Calculated properties

formula & space group & case & theory & remark & result & lab value \\
\hline
CoRuV$_{4}$ & P4/mmm, tetragonal & - & r2SCAN & doubtful: it includes the strain energy of another functional's geometry & formation energy 0.39 eV per atom & - \\
Y$_{3}$ScO$_{6}$ & P3m1, trigonal & - & PBEsol & - & calculated lowest direct band-gap energy E$_{dir}$ 4.138 eV & - \\
alpha-Si3N4 & P31c & +1% biaxial strain in the (0001) plane & GFN1-xTB (tight binding) & doubtful & orientationally averaged effective hole mass (harmonic average) 2.515 m_0 & - \\
In$_{3}$PAs$_{2}$ & P3m1, trigonal & - & GFN1-xTB (tight binding) & - & elastic stiffness c44 13.78 GPa; VRH Poisson's ratio 0.373; empirically estimated Vickers hardness 2.407 GPa; speed of sound (longitudinal, polycrystalline) 3.860 km/s; v$_{t}$ (polycrystal) 1.737 km/s; Debye temperature derived from elastic moduli 193.2 K & - \\
CsCoSi$_{3}$O$_{8}$ & C2, monoclinic & - & PBE+U & - & largest on-site spin moment 3.080 μ_B & - \\
zincblende aluminum nitride & - & -2% uniaxial strain along [001] & PBE & - & density 3.213 g/cc; mean nearest-neighbor separation 1.902 angstrom; shortest bond length from Al to its first coordination sphere 1.902 angstrom; distance from aluminum to the furthest atom in its first coordination sphere 1.902 angstrom; strain averaged over the two transverse directions 0.715 % & unstrained AlN (hexagonal, P63mc): density = 3.255 g/cm³ (298 K) \\
anatase TiO2 & I41/amd & +2% uniaxial strain along [001], other dimensions held & GFN1-xTB (tight binding) & - & lowest Γ-point phonon frequency excluding acoustic modes (imaginary reported as negative) -98.73 cm-1 & - \\
NbAs2 & I4/mmm & - & PBEsol & - & density of states N(E) averaged over approximately E$_{F}$ ± 0.2 eV 0.464 states/eV per atom; mean magnitude of the group velocity on the Fermi surface 8.115 10⁵ m/s; Hill shear modulus 100.2 GPa; Young's modulus E in the Hill approximation 246.9 GPa; elastic stiffness c11 270.8 GPa; elastic stiffness c12 111.2 GPa & - \\
Mn5FeSn2 & Amm2 & -1.2% biaxial strain in the (010) plane & PBE & - & distance from iron to the furthest atom in its first coordination sphere 2.965 angstrom; lattice strain perpendicular to the (010) planes 0.978 % & - \\
VCo$_{3}$N & Pm-3m, cubic & +1% biaxial strain in the (001) plane & PBE & - & net magnetization 0.97 μ_B/atom & - \\
Ba$_{2}$ZrSnO$_{6}$ & P4/mmm, tetragonal & +0.5% uniaxial strain along [100] & HSE06@PBE & - & calculated lowest direct band-gap energy E$_{dir}$ 4.252 eV & unstrained BaZr0.5Sn0.5O3 (alloy, Pm-3m): band gap = 4.2 eV (UV-vis diffuse reflectance at room temperature) \\
NbW$_{2}$S$_{5}$Se & - & freestanding sheet, -1.5% uniaxial strain along a shortest lattice vector & PBEsol & doubtful & work function 5.76 eV & - \\
ordered Ga$_{0.2}$Al$_{0.8}$As & Cm, monoclinic & - & MACE-MPA-0 (machine-learned potential) & without LO-TO splitting & highest Γ-point phonon frequency 338 cm-1 & - \\
GeSi$_{5}$ & P3m1, trigonal & +2% biaxial strain in the (0001) plane, other dimensions held & PBE & - & orientationally averaged effective hole mass (harmonic average) 0.201 m_0; direction-averaged in-plane stress σ$_{ip}$ (positive for tension) 4.013 GPa & - \\
B2 TiZn & Pm-3m, cubic & - & r2SCAN & - & cell volume per atom 15.3 A^3/atom & - \\
GeSi11 & Cm & - & GFN1-xTB (tight binding) & - & lowest Γ-point phonon frequency excluding acoustic modes (imaginary reported as negative) 81.62 cm-1 & - \\
In$_{2}$AlSb$_{3}$ & I-4m2, tetragonal & - & r2SCAN & - & m$_{e}$* 0.04 m_0 & - \\
Cd$_{3}$TeS$_{2}$ & Cmc2$_{1}$, orthorhombic & +1.2% uniaxial strain along [100] & r2SCAN & - & cell parameter a 13.12 angstrom; b 7.413 angstrom; lattice parameter c 7.022 angstrom; density 5.143 g/cc; mean nearest-neighbor separation 2.605 angstrom; shortest bond length from Te to its first coordination sphere 2.831 angstrom & - \\
TaWMo$_{3}$P$_{5}$ & P3m1, trigonal & -2.4% biaxial strain in the (10-10) plane, other dimensions held & PBEsol & - & mean nearest-neighbor separation 2.405 angstrom; shortest bond length from W to its first coordination sphere 2.405 angstrom; distance from tungsten to the furthest atom in its first coordination sphere 2.417 angstrom & - \\
Rb2NiF6 & Fm-3m & on the lattice of Cs2NiF6 & PBE & - & calculated lowest direct band-gap energy E$_{dir}$ 1.901 eV & - \\
Ga$_{3}$Al$_{3}$P$_{5}$As & P3m1, trigonal & - & MACE-MPA-0 (machine-learned potential) & without LO-TO splitting & highest Γ-point phonon frequency 422 cm-1 & - \\
LiAg$_{3}$Cl$_{4}$ & P-43m, cubic & - & PET-OMat-S (machine-learned potential) & - & lowest Γ-point phonon frequency excluding acoustic modes (imaginary reported as negative) 25.26 cm-1 & - \\
Ga$_{2}$AlB$_{3}$As$_{6}$ & P3m1, trigonal & - & PBE & doubtful: it includes the strain energy of another functional's geometry & formation energy 0.19 eV per atom & - \\
W$_{3}$Mo$_{4}$ & R3m, rhombohedral & +0.75% uniaxial strain along [0001] & PET-OMAD-S (machine-learned potential) & - & cell volume per atom 15.5 A^3/atom & - \\
BeCd$_{2}$HgS$_{4}$ & Pm, monoclinic & - & PBE & without LO-TO splitting & highest Γ-point phonon frequency 518 cm-1 & - \\
TiIrO3 & R3c & - & PET-OMat-S (machine-learned potential) & - & elastic stiffness c11 214.8 GPa; elastic stiffness c12 195.2 GPa; elastic stiffness c13 214.2 GPa; elastic stiffness c33 284.2 GPa; elastic stiffness c44 4.14 GPa & - \\
cubic Ba$_{2}$BiSbO$_{6}$ & - & +2.4% biaxial strain in the (001) plane & PBEsol+D3 & - & cell volume per atom 16.4 A^3/atom & unstrained Ba2BiSbO6 (Fm-3m): volume = 15.79 Å³/atom (diffraction) \\
L12 Pt3Sn & Pm-3m & - & PBE & - & density of states N(E) averaged over approximately E$_{F}$ ± 0.2 eV 0.298 states/eV per atom; mean magnitude of the group velocity on the Fermi surface 2.996 10⁵ m/s; unscreened plasma energy averaged over polarisation directions 2.229 eV; ρ × λ (directional average) 32.35 10⁻¹⁶ Ω m² & - \\
RuFeGa2 & P4/mmm & at 6 GPa & PBEsol & doubtful & net magnetization 0.26 μ_B/atom & - \\
GeSi2O6 & C2 & -1.2% biaxial strain in the (001) plane & PBEsol & - & cell volume per atom 12.8 A^3/atom & - \\
vanadium carbide & P-6m2, hexagonal & -2% biaxial strain in the (0001) plane & LDA & - & cell volume per atom 8.6 A^3/atom & unstrained VC (Fm-3m): volume = 9.14 Å³/atom (diffraction) \\
MnFePtNi & Pmm2 & -0.5% biaxial strain in the (001) plane & LDA & - & calculated E$_{gap}$ 0.00 eV & - \\